Computed values

PET-MAD-S 1.6 (machine-learned potential) predicts that trigonal K1 Rh1 Te2 (P-3m1, #164) has an atomic volume of 28.0 Å³ per atom.

MACE-MPA-0 (machine-learned potential) gives Li2AgInCl6 (R3) an atomic volume of 22.7 Å³ per atom.

vdW-DF-cx gives tetragonal Ag2 Ba1 Se2 (I41/amd, #141) an atomic volume of 28.3 Å³ per atom.

revPBE0 predicts that rhombohedral Co1 Cr1 O3 (R-3, #148) has an atomic volume of 9.1 Å³ per atom.

SevenNet-0 (machine-learned potential) gives tetragonal Ca1 Cu2 Se4 Si1 (I-42m, #121) (remark: doubtful: it relaxed to a cell whose proportions differ from the given one's by over 8%) an atomic volume of 22.8 Å³ per atom.

Experiment gives BaO2 (I4/mmm) a volume of 16.52 Å³/atom (diffraction). r2SCAN+D3(BJ)+SOC predicts that orthorhombic barium peroxide (Immm, #71) has an atomic volume of 18.1 Å³ per atom.

PET-OMAD-S (machine-learned potential) gives monoclinic H1 Ti2 (C2/m, #12) an atomic volume of 11.4 Å³ per atom.

DFT-r2SCAN gives tetragonal Ta1 Ti1 Zn2 (P4/mmm, #123) an atomic volume of 15.5 Å³ per atom.

HSEsol+SOC gives BaPdZnAl (R3m) an atomic volume of 24.4 Å³ per atom.

SCAN gives Pb3SnS4 (R-3m) (at 8 GPa) an atomic volume of 23.2 Å³ per atom.

DFT-PBEsol gives Pb2Si (I-4m2) an atomic volume of 33.3 Å³ per atom.

DFT-HSE06 gives rhombohedral Cr1 V4 (R-3m, #166) an atomic volume of 12.6 Å³ per atom.

Experimentally, CoSi2 (Fm-3m) has a volume of 12.87 Å³/atom (diffraction). DFT-PBEsol predicts that CaF2-type cobalt disilicide has an atomic volume of 12.5 Å³ per atom.

AM05 predicts that Ca3CuAl3Ge2 (P-62m) has an atomic volume of 19.9 Å³ per atom.

DFT-PBEsol gives trigonal C6 Si5 Ti1 (P3m1, #156) an atomic volume of 10.8 Å³ per atom.

vdW-DF2 gives cubic Ag3 Pt1 (Pm-3m, #221) (ε_[001] = +2%, uniaxial) an atomic volume of 19.2 Å³ per atom.

PET-OMAD-S (machine-learned potential) predicts that orthorhombic Au1 Bi1 (Cmcm, #63) has an atomic volume of 25.3 Å³ per atom.

MS0 gives tetragonal Al1 Pd2 Ta1 (P4/mmm, #123) (+1% (001) biaxial strain) an atomic volume of 14.9 Å³ per atom.

DFT-r2SCAN predicts that cubic Hf1 Zn3 (Pm-3m, #221) has an atomic volume of 16.0 Å³ per atom.

DFT-r2SCAN predicts that trigonal ordered Sn0.25Ge0.75 (P3m1, #156) (ε_[11-20] = -3%, uniaxial) has an atomic volume of 25.3 Å³ per atom.

MS1 predicts that tetragonal Ag1 Ti1 Zr2 (P4/mmm, #123) has an atomic volume of 20.0 Å³ per atom.

Experimentally, unstrained Mg2Si (Fm-3m) has a volume of 21.34 Å³/atom (diffraction). PBEsol+D3(BJ) gives cubic magnesium silicide (Fm-3m, #225) (ε_[001] = -1.2%, uniaxial) an atomic volume of 20.2 Å³ per atom.

rev-vdW-DF2 predicts that monoclinic Li1 O8 (Cm, #8) (at 6 gigapascals) has an atomic volume of 9.3 Å³ per atom.

AM05 predicts that Ni3AuSn2 (P-3m1) has an atomic volume of 14.5 Å³ per atom.